When AgCu2Ga3O6 [P63/mmc] is calculated with HSE06, the calculated band gap is 1.8 eV. We ran r²SCAN on Ga2Ca3As2S2 [R-3m] and found that its B_0 is 62 GPa. When AgF [Cmcm] is calculated with rev-vdW-DF2, the volume per atom is 15 Å³/atom. Experimentally, AgF (Fm-3m) has a volume of 14.89 Å³/atom (diffraction). When ordered In0.25Al0.75Sb [Pmc2_1] is calculated with DD-r2SCANH with spin-orbit coupling, the calculated band gap is 1.3 eV.